Calculated properties

Compound  Space group  Method  Computed band gap [eV]  expt.
HgSO4  Pmn21  HSE03  2.98  band gap 4.13 eV (298 K, UV-Vis-NIR transmittance)